{"compound": "NaBaTiBiO6", "space_group": "F-43m", "system": "at 3 gigapascals", "method": "DFT-LDA", "atomic volume [A^3/atom]": 12.6}
{"compound": "Ga4Te2SeS", "space_group": "P3m1", "method": "PBEsol+D3", "atomic volume [A^3/atom]": 26.3}
{"compound": "rhombohedral CsGeI3", "system": "(11-20) biaxial strain, ε = -1%", "method": "MACE-MPA-0 (machine-learned potential)", "atomic volume [A^3/atom]": 45.5, "experiment": "unstrained CsGeI3 (R3m): volume = 42.79 Å³/atom (293 K, diffraction)"}
{"compound": "SnGeO4", "space_group": "Cmmm", "system": "+1.2% uniaxial strain along [010]", "method": "PBE+D3", "atomic volume [A^3/atom]": 11.3}